Q: What does CHGNet 0.3.0 (machine-learned potential) give for CsMnI3 (P6_3/mmc, #194) (-1.2% biaxial strain in the (0001) plane)?
A: The mean atomic volume is 41.6 A^3/atom.
In the lab, unstrained CsMnI3 (P63/mmc) shows a volume of 40.42 Å³/atom (diffraction).